First-principles data

AgTlS (No. 187) was studied in N12, where its arithmetic mean of the Voigt and Reuss shear moduli equals 11.88 GPa, its aggregate Young's modulus Y (VRH) equals 32.58 GPa, its Hill-averaged Poisson ratio equals 0.371, its aggregate compressional wave velocity V$_P$ equals 2.699 km s⁻¹, its isotropic aggregate V$_S$ equals 1.223 km s⁻¹ and its θ$_D$ from the mean sound velocity equals 142.3 K.

K4CdP2 (R-3m) was studied in PET-OMAD-S (machine-learned potential), where its arithmetic mean of the Voigt and Reuss shear moduli equals 7.82 GPa, its aggregate Young's modulus Y (VRH) equals 20.24 GPa, its c$_{11}$ equals 29.06 GPa, its c$_{12}$ equals 9.83 GPa, its c$_{13}$ equals 7.82 GPa and its c$_{33}$ equals 39.38 GPa.

Within GFN1-xTB (tight binding), NaAg4Br5 (I4/mmm) is found to have an arithmetic mean of the Voigt and Reuss shear moduli of 10.46 GPa, an aggregate Young's modulus Y (VRH) of 29.26 GPa, a c$_{11}$ of 58.35 GPa, a c$_{12}$ of 48.06 GPa and a c$_{13}$ of 33.80 GPa.

As measured, FeSi (P213) has a shear modulus of 116.5 GPa (ultrasonic interferometry with synchrotron X-rays) and a Young's modulus of 310 GPa. Within r²SCAN, CsCl-type FeSi is found to have an arithmetic mean of the Voigt and Reuss shear moduli of 130.7 GPa, an aggregate Young's modulus Y (VRH) of 337.2 GPa, a c$_{11}$ of 511.3 GPa, a c$_{12}$ of 146.8 GPa, a c$_{44}$ of 104.3 GPa and a Hill-averaged Poisson ratio of 0.290.

Within PET-OMat-S (machine-learned potential), Mg$_4$Rh$_3$Ir (No. 166) is found to have an arithmetic mean of the Voigt and Reuss shear moduli of 58.13 GPa, an aggregate Young's modulus Y (VRH) of 150.0 GPa, a c$_{11}$ of 209.9 GPa, a c$_{12}$ of 81.10 GPa, a c$_{13}$ of 66.77 GPa and a c$_{33}$ of 223.7 GPa.

Ti$_2$AuC (No. 194) was studied in PET-OMAD-S (machine-learned potential), where its arithmetic mean of the Voigt and Reuss shear moduli equals 61.21 GPa, its aggregate Young's modulus Y (VRH) equals 162.4 GPa, its c$_{11}$ equals 244.5 GPa, its c$_{12}$ equals 103.8 GPa, its c$_{13}$ equals 108.0 GPa and its c$_{33}$ equals 279.6 GPa.

alpha-RuP$_4$ was studied in GGA-PBEsol, where its arithmetic mean of the Voigt and Reuss shear moduli equals 108.1 GPa, its aggregate Young's modulus Y (VRH) equals 266.0 GPa, its Hill-averaged Poisson ratio equals 0.231, its aggregate compressional wave velocity V$_P$ equals 7.921 km s⁻¹ and its isotropic aggregate V$_S$ equals 4.686 km s⁻¹.

Within PET-OMat-S (machine-learned potential), Cs$_2$Zn$_2$AsSb (No. 187) is found to have an arithmetic mean of the Voigt and Reuss shear moduli of 17.43 GPa, an aggregate Young's modulus Y (VRH) of 42.19 GPa, a c$_{11}$ of 68.47 GPa, a c$_{12}$ of 14.79 GPa, a c$_{13}$ of 7.53 GPa and a c$_{33}$ of 35.33 GPa.

ordered Sn$_{0.8}$Ge$_{0.2}$Te (No. 79) was studied in GGA-PBEsol, where its arithmetic mean of the Voigt and Reuss shear moduli equals 27.36 GPa, its aggregate Young's modulus Y (VRH) equals 67.89 GPa, its c$_{11}$ equals 122.6 GPa, its c$_{12}$ equals 19.49 GPa and its c$_{13}$ equals -0.38 GPa.

Cd$_2$HgZnTe$_4$ (No. 6) was studied in Stillinger-Weber (force field), where its arithmetic mean of the Voigt and Reuss shear moduli equals 18.72 GPa, its aggregate Young's modulus Y (VRH) equals 49.34 GPa, its highest Γ-point phonon frequency of the simulation cell equals 255.6 cm^-1, its Cd$_3$ZnTe$_4$–Hg$_3$ZnTe$_4$ mixing energy (Pm endmembers as reference) equals -0.079 meV per atom, its Hill-averaged Poisson ratio equals 0.318 and its aggregate compressional wave velocity V$_P$ equals 3.308 km s⁻¹.

Within LDA+U, SrMgTi$_2$O$_6$ (No. 225) is found to have an arithmetic mean of the Voigt and Reuss shear moduli of 111.2 GPa, an aggregate Young's modulus Y (VRH) of 281.7 GPa, a highest Γ-point phonon frequency of the simulation cell of 906.9 cm^-1, a Hill-averaged Poisson ratio of 0.266, an aggregate compressional wave velocity V$_P$ of 8.803 km s⁻¹ and an isotropic aggregate V$_S$ of 4.967 km s⁻¹.

NbWSi (No. 69) was studied in PET-OMat-S (machine-learned potential), where its arithmetic mean of the Voigt and Reuss shear moduli equals 123.0 GPa, its aggregate Young's modulus Y (VRH) equals 313.8 GPa, its Hill-averaged Poisson ratio equals 0.275, its aggregate compressional wave velocity V$_P$ equals 6.040 km s⁻¹, its isotropic aggregate V$_S$ equals 3.362 km s⁻¹ and its θ$_D$ from the mean sound velocity equals 447.0 K.

Y$_2$PdGe (No. 38) was studied in PET-OMat-S (machine-learned potential), where its arithmetic mean of the Voigt and Reuss shear moduli equals 37.77 GPa, its aggregate Young's modulus Y (VRH) equals 97.72 GPa, its Hill-averaged Poisson ratio equals 0.294, its aggregate compressional wave velocity V$_P$ equals 4.481 km s⁻¹, its isotropic aggregate V$_S$ equals 2.422 km s⁻¹ and its θ$_D$ from the mean sound velocity equals 282.9 K.

B4PBiSb2 (R3m) was studied in GGA-PBEsol, where its arithmetic mean of the Voigt and Reuss shear moduli equals 84.21 GPa, its aggregate Young's modulus Y (VRH) equals 200.5 GPa, its c$_{11}$ equals 223.8 GPa, its c$_{12}$ equals 55.47 GPa and its c$_{13}$ equals 38.02 GPa.

Within BLYP, Ba$_2$AuO$_2$Br (No. 166) is found to have an arithmetic mean of the Voigt and Reuss shear moduli of 13.42 GPa, an aggregate Young's modulus Y (VRH) of 35.83 GPa, a c$_{11}$ of 59.76 GPa, a c$_{12}$ of 30.19 GPa and a c$_{13}$ of 22.18 GPa.

In$_6$Te$_3$Se$_2$S (No. 1) was studied in SevenNet-l3i5+D3(BJ) (machine-learned potential), where its arithmetic mean of the Voigt and Reuss shear moduli equals 11.15 GPa, its aggregate Young's modulus Y (VRH) equals 28.73 GPa, its highest Γ-point phonon frequency of the simulation cell equals 231.2 cm^-1, its In$_2$TeSe–In$_2$TeS mixing energy (Cm endmembers as reference) equals 0.291 meV per atom and its Hill-averaged Poisson ratio equals 0.288.